t-ZrO₂; DFT-r2SCAN; volume per atom 11.3 Å3/atom [lab value: volume 11.13 Å³/atom (diffraction)]
cadmium zinc selenide CdZnSe₂ in P3m1; PBE+D3(BJ); volume per atom 25.6 Å3/atom
indium gallium selenide InGa₃Se₄ in P3m1; r2SCAN+rVV10; volume per atom 25.7 Å3/atom
Pb₅C₃Ge₂ in P3m1; DFT-PBEsol; volume per atom 22.6 Å3/atom
cubic perovskite SrHfO₃, at 5 GPa; r2SCAN+SOC; volume per atom 13.6 Å3/atom
wurtzite InP in P63mc; DFT-r2SCAN; volume per atom 25.8 Å3/atom [lab value: InP (F-43m): volume 25.03 Å³/atom (diffraction)]
bismuth aluminum oxide BiAlO₃ in R3̄; DFT-PBEsol (remark: doubtful); volume per atom 14.1 Å3/atom
gold germanide AuGe₂ in Fm3̄m; LAK; volume per atom 21.5 Å3/atom